Computed values

With r2SCAN+rVV10, we obtain for the magnesium zirconium titanium nitride Mg₂ZrTiN₄ (#10) a G-modulus of 153 GPa and a modulus of elasticity in tension of 368 GPa.
Calculations on AgTa2O6 (Pbcn) with r²SCAN yield a net spin moment of 0.00 μB per atom.
With HSE, we obtain for Ti8Ge16O47Te (P1) a ΔHf of -2.11 eV per atom.
With r²SCAN, we obtain for Al1 Ge1 Te1 (#164) a r2SCAN electronic dielectric constant of 8.84.
With r²SCAN, we obtain for the lutetium zirconium oxide Lu₂ZrO₅ (#63) (remark: without LO-TO splitting) a top zone-centre optical mode of 720 cm⁻¹.
With r²SCAN, we obtain for the (103) surface of LuOF (P4/nmm) a specific surface energy of 1.06 J m⁻².
Calculations on UV₃₀C₃₀H (#148) with r²SCAN yield a net spin moment of 0.00 μB per atom.
With LDA, we obtain for matlockite-type bismuth(III) oxybromide a net spin moment of 0.00 μB per atom.
Calculations on InPO₄ (indium orthophosphate) (#141) with r2SCAN+rVV10 yield a ΔHf of -2.28 eV per atom.
With r²SCAN, we obtain for ScHf2InN (P4/mmm) a bulk modulus of 141 GPa.
Calculations on CuOsO4 (Cmmm) with HSE yield an atomic volume of 10.6 Å³ per atom.
With r2SCANh, we obtain for Ag1 As1 O5 Pt1 (#15) a calculated direct band gap of 1.01 eV, a D_calc of 7.73 g/cc and a decomposition energy ΔEd (compound minus competing phases) of 71 meV per atom.
With r²SCAN, we obtain for ThSi2-type barium digermanide a G-modulus of 22 GPa and a modulus of elasticity in tension of 58 GPa.
Calculations on the (210) surface of MgTaRuIr (F-43m) with r²SCAN yield a WF of 4.05 eV.
With r²SCAN, we obtain for half-Heusler TiCoAs a net spin moment of 0.00 μB per atom.
With GGA-PBEsol, we obtain for Cl1 O5 Y1 Zr2 (#14) a ΔHf of -3.39 eV per atom.
Calculations on intermetallic Pt₃Au₂Hg₂Cd₄ (#65) with r²SCAN yield an atomic volume of 18.4 Å³ per atom.
Calculations on Ru4GaGe3 (Im-3m) with r²SCAN yield a D_calc of 10.61 g/cc, a cohesive energy Ec of 5.23 eV per atom and an electronic DOS g(EF) of 0.235 per eV per atom.
With r²SCAN, we obtain for B10 In8 O30 Ru1 Zr1 (#1) a D_calc of 5.42 g/cc, a decomposition energy ΔEd (compound minus competing phases) of 43 meV per atom and a cohesive energy Ec of 5.87 eV per atom.
With HSE, we obtain for SnTe (Ama2) a calculated direct band gap of 1.07 eV and a calculated band gap in the presence of spin-orbit coupling of 0.16 eV. When SnTe (phase not stated) is measured, the band gap is 0.3 eV (4.2 K, direct, band order inverted at L). When SnTe (rock salt, Fm-3m) is measured, the band gap is 0.18 eV.
Calculations on ZnO (zinc monoxide) (#63) with r²SCAN yield an ionisation energy of a hydrogen-like donor of 9.1 meV, an effective donor Bohr radius aD of 40.9 angstrom and a total (electronic + ionic) dielectric constant ε0 for screening of a point charge of 19.5.
Calculations on As1 O7 Rb1 Si2 (#84) with r2SCAN+rVV10 yield a D_calc of 2.97 g/cc, a decomposition energy ΔEd (compound minus competing phases) of 82 meV per atom and a cohesive energy Ec of 5.40 eV per atom.
With r²SCAN, we obtain for TiMoCrAl2C2 (R3m) a net spin moment of 0.00 μB per atom.
Calculations on Cs4 Cu2 Ga2 Li4 S3 Se5 (#1) with DD-RSH-CAM with spin-orbit coupling yield a calculated energy gap of 4.05 eV.
With r²SCAN, we obtain for NaAl3 (Cmcm) a calculated energy gap of 0.00 eV.
Calculations on AlTi2O5 (Cmcm) with r²SCAN yield a net spin moment of 0.12 μB per atom.
With r²SCAN, we obtain for Cs2 Nb2 O10 Sr2 Ti1 (#42) a ΔHf of -3.02 eV per atom.
With DD-r2SCANH with spin-orbit coupling, we obtain for Ag1 C32 Co8 Li7 O32 (#160) a calculated energy gap of 6.26 eV.
Calculations on the indium tin tantalum sulfide InSnTaS₆ (#149) with r²SCAN yield a net spin moment of 0.00 μB per atom.
Calculations on the barium strontium ytterbium sulfide Ba₂Sr₆YbS₉ (#162) with HSE yield a calculated band gap in the presence of spin-orbit coupling of 0.94 eV.
Calculations on Ca1 Li1 Mg1 Pd13 Si2 (#99) with r²SCAN yield a calculated energy gap of 0.00 eV.
With r2SCAN+U, we obtain for As2 O9 V3 (#100) an atomic volume of 13.1 Å³ per atom.